First-principles data

Within DFT (PBE), LuS2 (P4/nmm) is found to have a density of states within about 0.2 eV of the Fermi level of 0.137 states/eV per atom.

WPtS2Se2 (P3m1) was studied in DFT-LDA (remark: doubtful), where its density of states within about 0.2 eV of the Fermi level equals 0.174 states/eV per atom.

SrNi2GaSi (I4mm) (keeping the BaNi2GaSi lattice) was studied in DFT (PBE), where its density of states within about 0.2 eV of the Fermi level equals 0.586 states/eV per atom.

MoWO5 (Amm2) (on the lattice of TiWO5) was studied in DFT (PBE), where its density of states within about 0.2 eV of the Fermi level equals 0.422 states/eV per atom.

Within DFT (PBE), TaRuCo2 (P4/mmm) (under +4.5% shear between [001] and [110]) is found to have a density of states within about 0.2 eV of the Fermi level of 1.091 states/eV per atom, a mean Fermi velocity of 3.082 10⁵ m/s, an energy relative to the unstrained cell of 14.15 meV/atom and a shear stress of 7.795 GPa.

rock-salt ZrN (Fm-3m) (+1.5% biaxial strain in the (001) plane, other dimensions held) was studied in r2SCAN meta-GGA, where its density of states within about 0.2 eV of the Fermi level equals 0.335 states/eV per atom, its mean Fermi velocity equals 10.14 10⁵ m/s, its energy relative to the unstrained cell equals 10.39 meV/atom and its mean in-plane stress, positive in tension equals 9.162 GPa.

CaHfNP (R3m) was studied in DFT (PBE), where its density of states within about 0.2 eV of the Fermi level equals 0.157 states/eV per atom and its mean Fermi velocity equals 5.520 10⁵ m/s.

Pb2SnNbO6 (P4/mmm) (at 9 GPa) was studied in DFT (PBEsol), where its density of states within about 0.2 eV of the Fermi level equals 0.388 states/eV per atom.

BiSc2InN4 (P4/mmm) (keeping the YSc2InN4 lattice) was studied in r2SCAN meta-GGA, where its density of states within about 0.2 eV of the Fermi level equals 0.122 states/eV per atom.

Within rev-vdW-DF2, 1T-TaSe2 (-2.25% biaxial strain parallel to (0001)) is found to have a density of states within about 0.2 eV of the Fermi level of 0.485 states/eV per atom, a mean Fermi velocity of 5.748 10⁵ m/s, an energy relative to the unstrained cell of 10.53 meV/atom and a mean in-plane stress, positive in tension of -3.555 GPa.

FeVS2Se2 (P-6m2) was studied in DFT (PBE), where its density of states within about 0.2 eV of the Fermi level equals 0.521 states/eV per atom, its spin polarisation near the Fermi level equals -33.85 % and its largest spin moment on one atom equals 1.309 μB.

Within DFT (PBEsol), NaAuCl2 (Amm2) is found to have a density of states within about 0.2 eV of the Fermi level of 0.088 states/eV per atom.

Within r2SCAN meta-GGA, Cu2PdSn (P21/m) (-0.5% biaxial strain in the (001) plane) is found to have a density of states within about 0.2 eV of the Fermi level of 0.342 states/eV per atom, an energy relative to the unstrained cell of 0.388 meV/atom and a mean in-plane stress, positive in tension of -0.829 GPa.

Within DFT (PBEsol), MoN (P6_3/mmc) is found to have a density of states within about 0.2 eV of the Fermi level of 0.377 states/eV per atom and an energy relative to the P63mc structure of 8.91 meV/atom.

Within DFT (PBE), ZrOHCl (Pmm2) (+1.6% biaxial strain parallel to (001)) is found to have a density of states within about 0.2 eV of the Fermi level of 0.576 states/eV per atom, a mean Fermi velocity of 2.116 10⁵ m/s, an energy relative to the unstrained cell of 3.703 meV/atom and a mean in-plane stress, positive in tension of 2.820 GPa.

NiPt (P4/mmm) (keeping the NiFe lattice) was studied in DFT (PBE), where its density of states within about 0.2 eV of the Fermi level equals 1.542 states/eV per atom, its mean Fermi velocity equals 3.261 10⁵ m/s, its spin polarisation near the Fermi level equals -18.88 % and its largest spin moment on one atom equals 0.379 μB. When unstrained Ni0.5Pt0.5 (alloy, Fm-3m) is measured, the ordered moment is 0.28 μB (for Ni, magnetic diffuse neutron scattering).

Within DFT (PBE), TaNbWC3 (P3m1) (-0.5% biaxial strain parallel to (0001)) is found to have a density of states within about 0.2 eV of the Fermi level of 0.411 states/eV per atom, an energy relative to the unstrained cell of 1.011 meV/atom and a mean in-plane stress, positive in tension of -2.854 GPa.

Hf2Zr2C3N (R-3m) (-3.6% biaxial strain in the (0001) plane) was studied in LAK, where its density of states within about 0.2 eV of the Fermi level equals 0.150 states/eV per atom.

Au2PdSn (Fm-3m) (keeping the Au2NiSn lattice) was studied in r2SCAN meta-GGA, where its density of states within about 0.2 eV of the Fermi level equals 0.361 states/eV per atom and its mean Fermi velocity equals 9.613 10⁵ m/s.

Mg4CePtAg2 (R-3m) (-1.5% [11-20] uniaxial strain, lateral dimensions fixed) was studied in DFT (PBEsol) (remark: doubtful), where its density of states within about 0.2 eV of the Fermi level equals 1.565 states/eV per atom.

Pd5PtGeSi2 (Amm2) was studied in r2SCAN meta-GGA, where its density of states within about 0.2 eV of the Fermi level equals 0.190 states/eV per atom.

ordered Ta0.8Nb0.2C (R-3m) ((0001) plane strained biaxially by -1.5%, remaining dimensions unchanged) was studied in DFT (PBE), where its density of states within about 0.2 eV of the Fermi level equals 0.342 states/eV per atom, its energy relative to the unstrained cell equals 12.48 meV/atom and its mean in-plane stress, positive in tension equals -12.15 GPa.

Ga3Ge2 (P4/mbm) was studied in DFT (PBE) (remark: doubtful), where its density of states within about 0.2 eV of the Fermi level equals 0.453 states/eV per atom.

Within DFT (PBE), Ru2CoCu (Pmmm) (+3% biaxial strain parallel to (001)) (remark: doubtful) is found to have a density of states within about 0.2 eV of the Fermi level of 1.368 states/eV per atom and a mean Fermi velocity of 2.920 10⁵ m/s.

TiMoN2 (P-6m2) was studied in DFT-LDA, where its density of states within about 0.2 eV of the Fermi level equals 0.472 states/eV per atom.

CsCl-type LuAu ((111) plane strained biaxially by -3%, remaining dimensions unchanged) was studied in DFT-LDA, where its density of states within about 0.2 eV of the Fermi level equals 0.489 states/eV per atom and its mean Fermi velocity equals 7.064 10⁵ m/s.

Within DFT-LDA, CoNiO3 (R-3) (-3% biaxial strain parallel to (0001)) is found to have a density of states within about 0.2 eV of the Fermi level of 0.453 states/eV per atom, a spin polarisation near the Fermi level of 74.09 % and a largest spin moment on one atom of 0.720 μB.

BiSbSeTe2 (Imm2) was studied in DFT (PBEsol), where its density of states within about 0.2 eV of the Fermi level equals 0.649 states/eV per atom.

Within GFN1-xTB (tight binding), WNbS2Se2 (P3m1) (-3% biaxial strain in the (0001) plane) is found to have a density of states within about 0.2 eV of the Fermi level of 0.743 states/eV per atom, an energy relative to the unstrained cell of 17.18 meV/atom and a mean in-plane stress, positive in tension of -5.393 GPa.

cubic VC ((001) plane strained biaxially by +1.6%, remaining dimensions unchanged) was studied in r2SCAN meta-GGA, where its density of states within about 0.2 eV of the Fermi level equals 0.568 states/eV per atom, its mean Fermi velocity equals 4.688 10⁵ m/s, its energy relative to the unstrained cell equals 11.11 meV/atom and its mean in-plane stress, positive in tension equals 11.86 GPa.

CrFeAlSb (P21) (+2% uniaxial strain along [001]) was studied in DFT (PBE) (remark: doubtful: the average over energy may be far from the value at the Fermi level itself, and can even change the other way), where its density of states within about 0.2 eV of the Fermi level equals 0.565 states/eV per atom and its spin polarisation near the Fermi level equals -36.66 %.

ordered Zr0.25Ti0.75Si (Pm) was studied in DFT-LDA, where its density of states within about 0.2 eV of the Fermi level equals 0.324 states/eV per atom.